CrAsO₄ (space group I4₁md) by r2SCANh → energy gap at the r²SCANh level 1.64 eV
ScVIr₂ (space group I4/mmm) by DFT (PBE) → calculated band gap 0.00 eV
NaCuFe₂S₄ (space group Pc) by DFT (r2SCAN) → maximum local magnetic moment 3.38 μB, μ0M 0.00 T, E(lowest non-FM order) − E(FM) -492 meV per magnetic atom
NaLi₂PO₄ (space group Cmc2₁) by DFT (r2SCAN) → volume 10.2 Å³/atom; vs lab value: NaLi2PO4 (Pnma): volume = 10.57 Å³/atom (diffraction)
Ca2VTcO6 (space group P21/c) by r2SCAN+U → E_f -2.73 eV atom⁻¹
Zr₂CH (space group P3m1) by DFT (r2SCAN) → calculated band gap 0.00 eV
Ag₇Fe₂O₂Cl₉ (space group Immm) by r2SCAN+U+rVV10 → volume 19.4 Å³/atom
CaSc₂ZrO₆ (space group R3) by DFT (r2SCAN) → E_f -3.69 eV atom⁻¹